First-principles data

DFT (r2SCAN) predicts that CuGa2PSe2 in I-4m2 (cell parameters taken from CuIn2PSe2) has an average nearest-neighbour interatomic distance of 2.515 Å and an average nearest-neighbor distance at the 4-coordinate Ga site of 2.529 Å.
MS1 gives Mg2Nb2S7 in C2/m an electron effective mass of 0.53 m_e.
vdW-DF-cx+SOC predicts that Fe7Mn in Fm-3m has a magnetization M of 2.68 Bohr magnetons per atom.
MS0 gives O3PbW in Pm-3m a calculated E_g of 0.00 eV.
hybrid DFT (HSE06) predicts that BaHf3O8Sr in Cm has an average volume per atom of 15.8 Å3/atom.
HSE12s gives BrCl5CsGaGe in P1 (cell parameters taken from RbGaGeBrCl5) a calculated E_g of 4.01 eV.
DFT (r2SCAN) predicts that CoTi2 in I4/mcm (remark: without LO-TO splitting) has a highest phonon wavenumber at q = 0 (without LO–TO splitting) of 295 1/cm.
r2SCAN+SOC predicts that LaS2Te2Tl2Y in P2/m (remark: doubtful: the cell and its end members may not have kept one structure) has an energy of mixing ΔE_mix (reference states: LaYTl2S4 and LaYTl2Te4, both in space group P2/m) of 76.91 meV/atom.
DFT (LDA) gives LiRhSnZr in F-43m a bulk modulus B_0 of 147 GPa.
DFT (r2SCAN) predicts that CuGaHf2 in Fm-3m has a N(E) within ~0.2 eV of E_F of 0.298 states/eV per atom, a direction-averaged Drude plasma frequency of 2.354 eV and a ρ × λ (directional average) of 34.30 10⁻¹⁶ Ω m².
rVV10 gives S4Se6SiSn4 in P3m1 (remark: doubtful: the gap is so narrow that the bands may be inverted) a directional harmonic mean hole mass ⟨1/m_h*⟩⁻¹ of 1.139 m_e.
r2SCAN+rVV10 predicts that NiTe (nickel(II) telluride) in R-3m (remark: without LO-TO splitting) has a highest phonon wavenumber at q = 0 (without LO–TO splitting) of 255 1/cm.
As measured, unstrained CoPt (P4/mmm) has a net moment of 1.2 μB/atom. DFT (r2SCAN) predicts that L10 CoPt ([110] axis strained uniaxially by +2.4%) has a magnetization M of 1.23 Bohr magnetons per atom.
hybrid DFT (HSE06) gives CaZr2TeO8 in Cmmm (-1.5% biaxial strain in the (001) plane) a distance from tellurium to the furthest atom in its first coordination sphere of 1.938 Å and a strain along the (001) plane normal of 1.020 %.
Experiment gives unstrained MgO (Fm-3m) a volume of 9.31 Å³/atom (296 K, diffraction). PET-OMat-S (machine-learned potential) gives periclase (magnesium oxide) (+1.2% (110) biaxial strain) an average volume per atom of 9.8 Å3/atom.
r2SCANh gives Al2SSe2 in C2/m a calculated minimum vertical band gap of 3.028 eV.
hybrid DFT (HSE06) gives La2Ni3Si in P-6m2 a N(E) within ~0.2 eV of E_F of 0.484 states/eV per atom.
TM predicts that Hf2MoPd in P4/mmm has a N(E) within ~0.2 eV of E_F of 0.676 states/eV per atom and an average v_F of 4.170 10⁵ m/s.
DFT (r2SCAN) predicts that AgCd2Ga in R3m (on the lattice of AgZn2Ga) has a frequency of the lowest Γ-point optical mode (negative values denote imaginary frequencies) of 76.95 1/cm.
OFR2 gives InKS in P21/m (+1% (001) biaxial strain) an average volume per atom of 29.4 Å3/atom.
DFT (r2SCAN) predicts that BeGeN2 in I-42d (+1.6% biaxial strain in the (100) plane) has a cell length c of 8.574 Å, a crystal density of 4.846 g/cm^3, an average nearest-neighbour interatomic distance of 1.808 Å, a minimum first-shell distance around Be of 1.786 Å, a distance from beryllium to the furthest atom in its first coordination sphere of 1.790 Å and a strain along the (100) plane normal of -1.369 %.
mBEEF predicts that Ru3Ta4W in P4/mmm has a N(E) within ~0.2 eV of E_F of 0.876 states/eV per atom.
hybrid DFT (HSE06) gives Ag2GaLaPt in I4mm a N(E) within ~0.2 eV of E_F of 0.334 states/eV per atom.
When unstrained ZnTiO3 (R-3) is measured, the band gap is 3.06 eV. TPSSh predicts that LiNbO3-type zinc metatitanate ([0001] axis strained uniaxially by -4.5%) has a calculated E_g of 3.95 eV.
hybrid DFT (HSE06) predicts that IK2O6Y in Fm-3m (+3% (001) biaxial strain) (remark: without LO-TO splitting) has a highest phonon wavenumber at q = 0 (without LO–TO splitting) of 783 1/cm.
optB86b-vdW gives GaGeSrZn2 in Imm2 (remark: doubtful: it includes the strain energy of another functional's geometry) a ΔH_f of -0.40 eV per atom.
DFT (LDA) gives CsSnTe2S in P1 an electron effective mass of 0.22 m_e.
DFT-PBEsol gives Hg3MgSe4 in Pm-3m a bulk modulus B_0 of 71 GPa.
DFT (r2SCAN) gives Hf2Sn in Cmmm (+2% biaxial strain in the (100) plane) (remark: without LO-TO splitting) a highest phonon wavenumber at q = 0 (without LO–TO splitting) of 172 1/cm.
r2SCAN+SOC predicts that AlCMo2 in R-3m has a ΔH_f of -0.11 eV per atom.
DFT (r2SCAN) predicts that ScVO4 (scandium vanadate) in P2/c ([010] axis strained uniaxially by -2.4%) has a frequency of the lowest Γ-point optical mode (negative values denote imaginary frequencies) of 126.4 1/cm, a ⟨ε_∞⟩ of 6.092 and a static refractive index n(0) averaged over directions of 2.468.
rVV10 gives IrNiSr2 in R3m a N(E) within ~0.2 eV of E_F of 1.421 states/eV per atom and an average v_F of 1.957 10⁵ m/s.